Calculated properties

Pd2B in P42/mnm, tetragonal was studied in r2SCAN meta-GGA, where its smallest principal value of the plasma frequency tensor equals 4.62 eV, its largest principal plasma frequency equals 6.35 eV, its a-axis plasma energy ħω_p equals 6.35 eV, its ωp,b equals 6.35 eV, its c-axis plasma frequency equals 4.62 eV and its root-mean-square Fermi speed ⟨v_F²⟩^(1/2) equals 7.89 10⁵ m/s.
Within r2SCAN meta-GGA, FeCoSi4 in R-3m is found to have a K0 of 176 GPa.
Within Boltzmann equation in PET-MAD, on a structure that the potential relaxed and DFT didn't, rhombohedral LaAlO3 in R-3c (temperature: 300) is found to have a mean LTC at 300 K (phonon Boltzmann equation, machine-learned force field) of 11.83 W/m·K, a highest principal lattice thermal conductivity at 300 K from the Peierls–Boltzmann equation with a machine-learned force field of 12.92 W/m·K, a smallest eigenvalue of κ_lat (ML potential, phonon BTE, T = 300 K) of 11.29 W/m·K, a κL,max/κL,min at 300 K (MLIP, BTE) of 1.14, an isotropic average of κl at 300 K in the absence of isotopic disorder (MLFF-based Boltzmann transport calculation) of 11.84 W/m·K and a MLIP-BTE average phonon linewidth normalized by frequency at 300 K of 2.07 %. When it is measured, the thermal conductivity is 0.32 W/(cm K) (single crystal, substrate at superconducting YBCO bolometer operating temperature).
Sb4O4BrF3(010) in Pc, monoclinic was studied in r²SCAN+rVV10, where its surface formation energy equals 0.39 J/m2.
Within HSE06 hybrid DFT, Ag2SiO3 in P212121 is found to have a theoretical smallest valence-to-conduction band separation at the same k-point of 1.80 eV.
WO2 (tungsten dioxide) in P212121, orthorhombic was studied in r²SCAN+U, where its shear elastic modulus equals 138 GPa and its Young's modulus equals 349 GPa.
Ag2InAlO4 in P-3m1, trigonal was studied in r2SCAN meta-GGA, where its LTC in the direction of easiest heat flow at 300 K from the phonon Boltzmann equation at the r2SCAN level equals 18.08 W/m·K.
Ge4MoO11 in P-1, triclinic was studied in DFT (PBEsol), where its shear elastic modulus equals 110 GPa and its Young's modulus equals 274 GPa.
YPdGeSi in Cmcm, orthorhombic was studied in r²SCAN+rVV10, where its a-axis plasma energy ħω_p equals 5.54 eV, its ωp,b equals 2.65 eV, its c-axis plasma frequency equals 5.52 eV and its largest principal plasma frequency equals 5.54 eV.
Co3RhSn3Ge3Te6 in R-3 (temperature: 300, carriers: electrons, doping: 19) was studied in r2SCAN meta-GGA, where its n-type power factor anisotropy at 300 K (AMSET, best-axis peak over worst-axis value at the same doping) equals 1.1, its ZT at optimal n-type doping (T = 300 K, assumed κL) equals 0.82, its CBM deformation potential E_def equals 2.4 eV, its electronic relative permittivity εel provided to AMSET equals 21.6, its static permittivity entered in the AMSET transport calculation equals 30.5 and its polar phonon effective energy ħω_eff equals 24 meV.
Na7Sr8Mg9 in R-3m was studied in r2SCAN meta-GGA, where its formation energy equals -0.04 eV atom⁻¹.
Within r2SCAN meta-GGA, VH (vanadium monohydride) in Cccm, orthorhombic is found to have a formation energy of -0.27 eV atom⁻¹.
Within r²SCAN+rVV10, Ag2TiS3 in P31m is found to have a total magnetic moment per atom of 0.00 μB/atom.
NiGaO2 in P21/m was studied in r2SCAN meta-GGA, where its shear elastic modulus equals 72 GPa and its Young's modulus equals 190 GPa.
Cu2MgPtO4 in Cmmm was studied in r²SCAN+U, where its formation energy equals -1.27 eV atom⁻¹.
Within DFT (PBEsol), NaNb2CS2 in P63/mmc, hexagonal is found to have a K0 of 113 GPa.
Tl2Ca2O5 in Cmcm, orthorhombic was studied in r2SCAN meta-GGA, where its V/N equals 14.0 Å3/atom.
Within the Bethe-Salpeter equation for an X-ray absorption spectrum (on r²SCAN's bands), OF2 (oxygen difluoride) in Aea2, orthorhombic is found to have a σ_abs at the first O K-edge XAS peak (BSE) of 10.43 Mb.
Within DFT (PBEsol), Ti5O3N4 in C2/m, monoclinic is found to have a D_calc of 4.59 g/cc, a decomposition energy ΔEd (compound minus competing phases) of 73 meV atom⁻¹ and a DOS at the Fermi level of 0.15 per eV per atom.
Ca2LaGa3O8 in Pmc21, orthorhombic was studied in HSE06 hybrid DFT, where its theoretical band gap equals 4.54 eV.
Within the Boltzmann equation for a metal (r²SCAN, scaled by Ziman's formula, with PBEsol's spin-orbit correction), zeta-Fe2N-type ditungsten carbide is found to have a Ziman resistivity ρe-ph at T = 77 K of 7.48 μΩ cm.
Li18ZnNi3Mn4(CO3)8F18 in P3, trigonal was studied in r2SCAN meta-GGA (remark: the magnetic order is undecided), where its total magnetic moment per atom equals 0.03 μB/atom.
ordered WTe0.5Se1.5 in P-6m2, hexagonal was studied in HSE06+D3, where its total magnetic moment per atom equals 0.00 μB/atom.
Within r2SCAN meta-GGA, Lu2Si2O7 (lutetium pyrosilicate) in P21/c, monoclinic (temperature: 300) is found to have a lattice thermal conductivity along [001] at 300 K obtained by solving the BTE with r2SCAN force constants of 6.55 W/m·K. Experimentally, Lu2Si2O7 (C2/m) has a thermal conductivity of 8.7 W/(m K) (polycrystal, 295 K, steady-state thermoreflectance).